SrI$_2$ [P4$_2$/mnm, #136] / AFQMC on the volume (with the RPA's size correction) / V$_0$ (AFQMC): 47.63 Å3/atom / relative AFQMC correction to the equilibrium volume: -3.2 % / AFQMC bulk modulus: 20 GPa; vs lab value: SrI2 (Pbca): volume = 41.45 Å³/atom (diffraction)
BiNi$_2$AlO$_6$ [R3, #146] / r2SCAN+U+rVV10 / computed energy band gap: 0.8 eV
AlGe$_5$ [Cmcm, #63], spin polarisation off / DFT-r2SCAN / ρ$_{calc}$: 4.91 g/cm3 / cohesive energy E$_c$: 3.82 eV per atom / density of states at the Fermi level: 0.076 per eV per atom
Lu$_3$Be$_2$Si$_3$ [Cmcm, #63] / DFT-r2SCAN / formation energy from the elements: -0.6 eV per atom
Ga$_3$SbSe$_3$ [R3m, #160] / G0W0 with spin-orbit coupling / computed energy band gap: 1.0 eV
LiGaTe$_2$ [Pna2$_1$, #33] / r2SCANh / computed direct gap E$_g$^dir: 2.72 eV / computed electronic band gap E$_g$ with SOC included: 2.20 eV / ρ$_{calc}$: 4.59 g/cm3 / formation energy with respect to competing phases: -29 meV per atom; vs lab value: LiGaTe2 (chalcopyrite, I-42d): band gap = 2.41 eV (single crystal, 298 K), band gap = 2.31 eV
PrH$_3$(310) surface [Imm2, #44] / DFT-r2SCAN / E$_{surf}$: 0.7 J/m^2
Ni$_2$Ir$_2$S$_5$ [Pbcn, #60] / r2SCAN+rVV10 / total magnetic moment per atom: 0.0 μ_B/atom
CuGaMoO$_5$ [C2/m, #12] / DFT-r2SCAN / total magnetic moment per atom: 0.0 μ_B/atom
BiCo$_2$GaO$_5$ [P2$_1$/c, #14] / HSE06+D3 / formation energy from the elements: -1.5 eV per atom
Cu$_2$Zn$_3$S$_4$ [C2, #5] / r2SCAN+rVV10 / formation energy with respect to competing phases: 24 meV per atom
K$_4$W$_2$OCl$_{10}$ [I4/mmm, #139] / r2SCAN+U+rVV10 / computed direct gap E$_g$^dir: 1.36 eV
SrBiCoSbO$_6$ [P2$_1$, #4] / r2SCAN+U / computed energy band gap: 3.4 eV
Zr2Ta2Mn3 [I4/mmm] / DFT-r2SCAN / mean atomic volume: 17 Å3/atom
Mn$_5$SiO$_{12}$ [Cmmm, #65] / DFT-r2SCAN / twist rate of the spin spiral: 352 ° per nm / spin-spiral wavelength λ: 10 angstrom / departure from collinearity between the closest mutually rotated neighbouring moments in the spiral: 81 degrees
Cu$_2$Hg$_2$SnSe$_5$ [C2, #5] / r2SCAN+rVV10 / ρ$_{calc}$: 6.87 g/cm3 / formation energy with respect to competing phases: 20 meV per atom / cohesive energy E$_c$: 2.96 eV per atom / density of states at the Fermi level: 0.01 per eV per atom
Mg$_3$ScAlN$_4$ [Pna2$_1$, #33] / DFT-r2SCAN / ρ$_{calc}$: 2.99 g/cm3 / formation energy with respect to competing phases: 68 meV per atom / cohesive energy E$_c$: 4.84 eV per atom
BiScSnO$_5$ [P2$_1$/m, #11] / r2SCAN+rVV10 / formation energy from the elements: -2.4 eV per atom
Ge-I / DFT-r2SCAN / ρ$_{calc}$: 5.28 g/cm3 / formation energy with respect to competing phases: 1 meV per atom / cohesive energy E$_c$: 3.88 eV per atom; vs lab value: density = 5.32 g/cm³ (fcc, 293 K), cohesive energy = 376.6 kJ/mol (atomisation enthalpy)
KBe$_4$P$_3$(001) surface [P4/mmm, #123] / DFT-r2SCAN / VBM depth below vacuum: 1.3 eV
Ga2C [P-1] / DFT-r2SCAN / ρ$_{calc}$: 5.77 g/cm3 / formation energy with respect to competing phases: 127 meV per atom / cohesive energy E$_c$: 4.30 eV per atom / density of states at the Fermi level: 0.12 per eV per atom
Mn$_2$GeWO$_6$ [R3, #146] / r2SCAN+U / bulk elastic modulus: 210 GPa
inverse trirutile Cr$_2$WO$_6$ / r2SCAN+U / ρ$_{calc}$: 6.81 g/cm3 / formation energy with respect to competing phases: -19 meV per atom; vs lab value: density = 6680 kg/m³
Ni$_6$Pd$_9$In [P4/mmm, #123], double counting: fixed, kelvin: 600 / PBEsol+DMFT at 600 K with a fixed double counting / relative DMFT spectral weight of the magnetic ions at the poorer gap edge (taken as 0 for no gap or a gap set by a wide band): 0.00 %